| Crystal | Symmetry | Theory | Shear modulus [GPa] | Young's modulus [GPa] | Poisson ratio | Density [g/cm³] | Hydrostatic bulk modulus [GPa] | Universal anisotropy index | expt. |
|---|---|---|---|---|---|---|---|---|---|
| CuAu-ordered Ga0.5Al0.5N | - | r²SCAN | 121 | 304 | 0.25 | 4.75 | 204 | 1.1 | - |
| Nb10Ge6N | P-31m | r²SCAN | 102 | 261 | 0.28 | 8.49 | 198 | 0.07 | - |
| Ta5W2 | No. 166 | r²SCAN | 79.5 | 214 | 0.34 | 17.4 | 229 | 0.08 | - |
| AuKS | No. 63 | r2SCAN+rVV10 | 10.5 | 27.2 | 0.30 | 5.65 | 21.1 | 2.3 | - |
| CoFeMnO4 | No. 91 | r2SCAN+U | 66.7 | 177 | 0.33 | 5.13 | 173 | 0.76 | - |
| Hf3CuAu2Al3 | P-62m | r²SCAN | 74.4 | 191 | 0.29 | 11.3 | 149 | 0.57 | - |
| AlTi3 | No. 139 | r²SCAN | 65.9 | 165 | 0.25 | 4.22 | 111 | 1.3 | AlTi3 (DO19, P63/mmc): density 4.23 g/cm³; AlTi3 (P63/mmc): shear modulus 59 GPa, Poisson's ratio 0.31 (polycrystal, 298 K), bulk modulus 113 GPa; AlTi3 (α2, P63/mmc): Young's modulus 145 GPa |
| CaRhIrGa2 | P4/nmm | r²SCAN | 31.5 | 87.3 | 0.38 | 8.70 | 124 | 0.22 | - |
| CoSe2 | No. 12 | r²SCAN | 63.0 | 156 | 0.24 | 6.98 | 95.6 | 0.28 | CoSe2 (Pa-3): density 7.1618 g/cm³ (300 K) |
| FS2SnSr | No. 129 | r²SCAN | 24.2 | 63.1 | 0.30 | 4.50 | 49.7 | 1.6 | - |
| CaLa3Zn4 | No. 123 | r²SCAN | 27.1 | 68.0 | 0.25 | 5.73 | 46.2 | 0.39 | - |
| C12H18O4 | No. 9 | r2SCAN+rVV10 | 6.3 | 16.2 | 0.28 | 1.36 | 12.4 | 0.76 | - |